We ran DFT-PBEsol on Fe$_{2}$Pd$_{9}$Bi (I4/mmm, No. 139) (I4/mmm-type order, 56% pairs of dissimilar atoms) and found that its DOS near E$_{F}$ (about ±0.4 eV) is 0.924 states/eV per atom, its DOS spin polarization near E$_{F}$ is -44.57 %, its maximum spin magnetic moment on a single atom is 3.401 Bohr magnetons and its relative energy E$_{rel}$ (reference: P4/mmm ordering) is 10.32 meV atom⁻¹.
We ran DFT (r2SCAN) on InSb (Cmcm, No. 63) and found that its E$_{form}$ is -0.06 eV atom⁻¹. In experiments on InSb (cubic, F-43m), the formation enthalpy is -30.5 kJ/mol (298 K).
We ran r2SCAN+D3(BJ) on C$_{4}$H$_{11}$NO$_{2}$ (P2$_{1}$/c, No. 14) (external pressure of 1.5 GPa) (remark: doubtful: two programs disagree under rVV10) and found that its directional harmonic mean hole mass ⟨1/m$_{h}$*⟩⁻¹ is 1.403 m_0.
When HfWS$_{2}$Se$_{2}$ (Cm, No. 8) is calculated with SCAN+rVV10 (remark: doubtful: it includes the strain energy of another functional's geometry), the E$_{form}$ is -0.92 eV atom⁻¹.
We ran PET-MAD-S 1.6 (machine-learned potential) on Al$_{3}$BNP$_{3}$ (Cm, No. 8) (+1% (010) biaxial strain) and found that its E$_{strained}$ − E$_{unstrained}$ is 2.332 meV atom⁻¹ and its average in-plane stress (σ$_{xx}$ + σ$_{yy}$)/2 (tensile > 0) is 2.341 GPa.
We ran DFT (r2SCAN) on Ag$_{3}$Cu$_{4}$ (I4/mmm, No. 139) and found that its V/N is 14.0 Å^3/atom.
When SnZrS$_{3}$Te (P3m1, No. 156) is calculated with r2SCAN-L, the DOS near E$_{F}$ (about ±0.2 eV) is 0.263 states/eV per atom.
We ran DFT (r2SCAN) on CsMg2Cd2As3 (Pmmm) (on the lattice of CsMg2Zn2As3) and found that its mean nearest-neighbour distance is 2.773 Å and its avg. NN distance at the Cd site (8 neighbors) is 2.873 Å.
When ScIrCoSn (F$\bar{4}$3m, No. 216) is calculated with PET-OMat-S (machine-learned potential), the G$_{H}$ is 65.35 GPa, the Hill-averaged Young's modulus is 171.4 GPa, the C$_{11}$ is 208.4 GPa, the C$_{12}$ is 123.6 GPa, the C$_{44}$ is 87.37 GPa and the ν (Hill average) is 0.312.
We ran MS1 on Ir6SnGe (P4/nbm) and found that its DOS near E$_{F}$ (about ±0.4 eV) is 0.646 states/eV per atom.
We ran SevenNet-0 (machine-learned potential) on monoclinic NaSbS2 (C2/c) (started as P-1) and found that its V/N is 25.1 Å^3/atom. When NaSbS2 (P-1) is measured, the volume is 23.95 Å³/atom (diffraction).
When CuZr (Pm$\bar{3}$m, No. 221) is calculated with MACE-MPA-0 (machine-learned potential), the V/N is 17.5 Å^3/atom.